Simulation summary

Q: What does HSE06@PBE give for a (001)-oriented surface of c-Si (5.4 Å film, hydrogen-capped)?
A: The calculated bandgap energy is 2.72 eV.
Experiment gives bulk Si (Fd-3m) a band gap of 1.1 eV (bulk).

Q: What does rVV10 give for a sheet of WS2 (P63/mmc) (1 layer)?
A: The calculated bandgap energy is 1.94 eV.
Experimentally, WS2 (P63/mmc) has an optical gap of 1.98 eV (nanostructure, 1 layer, room-temperature photoluminescence).

Task: estimate the r2SCAN result for the (11-20) surface of Ti2AlN (P63/mmc) (4.5 Å film).
Answer: calculated bandgap energy 0.00 eV
In experiments on bulk Ti2AlN (MAX phase, P63/mmc), the band gap is 0 eV (a metal, no gap).

Q: What does WC give for Al3GaSb2As2 (Pm, monoclinic)?
A: The calculated bandgap energy is 0.30 eV.

Q: What does PBEsol give for SiC3 (P-4m2, tetragonal)?
A: The calculated bandgap energy is 1.14 eV.

Task: estimate the HSE06@PBE result for ZnCd2MgTeS3 (P1, triclinic).
Answer: calculated bandgap energy 2.33 eV

Q: What does HSE06 give for a (11-20)-oriented surface of PbSb2O6-type CaSb2O6 (10.6 Å film)?
A: The calculated bandgap energy is 3.58 eV.
When bulk CaSb2O6 (layered structure, P-31m) is measured, the band gap is 3.6 eV.

Q: What does HSE06@PBE give for Ga5InP5As (P1)?
A: The calculated bandgap energy is 1.17 eV.

Q: What does HSEsol give for a 2D sheet of PtS2 (P-3m1, trigonal) (1 layer)?
A: The calculated bandgap energy is 2.71 eV.
Experiment gives PtS2 (1T layered, P-3m1) a band gap of 1.03 eV (few layers, film, 3.8 nm, 77 K, STS).

Q: What does HSE06 give for ScYN2 (P4/mmm, tetragonal)?
A: The calculated bandgap energy is 0.96 eV.

Q: What does GW (G0W0 from PBE) give for GaAlIn2S6 (R3, rhombohedral)?
A: The calculated bandgap energy is 1.76 eV.

Task: estimate the HSE06@PBE result for a (110)-oriented surface of zinc-blende SiC (13.9 Å film, hydrogen-capped).
Answer: calculated bandgap energy 2.62 eV
In the lab, bulk SiC (3C, F-43m) shows a band gap of 2.39 eV (298 K).